[DFT (PBEsol)] A15 Nb3In, +0.5% biaxial strain in the (110) plane: calculated E_gap = 0.0 eV; vs measured: unstrained Nb3In (Pm-3n): band gap = 0 eV (a metal, no gap)
[PBEsol+SOC] Cs4ZnSb2 (#166): Debye temperature derived from elastic moduli = 97.66 K
[DFT-LDA] PtPd3Ge2Si2 (#38) (remark: doubtful: it includes the strain energy of another functional's geometry): enthalpy of formation = -0.5 eV/atom
[DFT-LDA] BaLaSi2 (#63) (remark: doubtful: it includes the strain energy of another functional's geometry): enthalpy of formation = -0.6 eV/atom
[WC] ordered Mg0.75Hg0.25Se (#221): density of states within about 0.4 eV of the Fermi energy = 0.116 states/eV per atom
[DFT (PBEsol)] Ag4TiTe4 (#121), -3% biaxial strain in the (110) plane (remark: doubtful): ⟨ε∞⟩ = 11.52, directionally averaged long-wavelength refractive index = 3.393
[PET-OMat-S (machine-learned potential)] Hf2ZrAl3 (#65): enthalpy of formation = -0.4 eV/atom
[DFT (PBEsol)] MgPb4S5 (#71): volume per atom = 24 Å³/atom
[r2SCANh] V3GaO8 (Cm), -3.6% uniaxial strain along [010]: magnetic moment = 0.2 μ_B/atom
[hybrid DFT (HSE06)] BaZrAsPO8 (#8): calculated E_gap = 6.0 eV
[PBEsol+DMFT] Rh2In2Sn (#164): maximum PM-phase persistent d-shell moment = 0.028 μ_B, largest instantaneous d-shell magnetic moment = 1.133 μ_B, quasiparticle mass enhancement = 1.076
[DFT (PBEsol)] MgMo2Pt3 (#123): volume per atom = 15 Å³/atom
[DFT (PBEsol)] Cd5ZnS4Te2 (#156): wavenumber of the lowest-lying optical phonon at the Brillouin zone centre (negative if imaginary) = 19.15 1/cm
[hybrid DFT (HSE06)] TiPd3Zn2 (#123): magnetic moment = 0.1 μ_B/atom
[PET-OMAD-S (machine-learned potential)] C15 TaV2 (#227): polycrystalline shear modulus in the Voigt-Reuss-Hill approximation = 48.57 GPa, Young's modulus E in the Hill approximation = 133.6 GPa, elastic stiffness constant C11 = 250.5 GPa, elastic stiffness constant C12 = 142.6 GPa, elastic stiffness constant C44 = 45.27 GPa, ν_VRH = 0.375; vs measured: shear modulus = 47.8 GPa (10 K, resonant ultrasound spectroscopy), Poisson's ratio = 0.375 (300 K, resonant ultrasound spectroscopy); TaV2 (alloy, Im-3m): Young's modulus = 143.8 GPa (295 K, resonant ultrasound spectroscopy)
[hybrid DFT (HSE06)] Sc4Al3N7 (R-3m): electron effective mass = 0.39 m0